Simulation summary

Task: estimate the HSE06 hybrid DFT result for BeHgZnS3 (Imm2, #44) (ε_biax = +0.75% in the (100) plane).
Answer: computed bandgap 2.30 eV

Q: What does mBEEF give for Ba2AgAu4Sb3 (P-4m2, #115)?
A: The computed bandgap is 0.00 eV.

Q: What does M05 give for rock-salt SrO (Fm-3m) (-0.8% uniaxial strain along [111])?
A: The computed bandgap is 6.04 eV.
In the lab, unstrained SrO (Fm-3m) shows a band gap of 5.7 eV.

Task: estimate the HSE06 hybrid DFT result for BaWS4 (I41/amd, #141).
Answer: computed bandgap 2.35 eV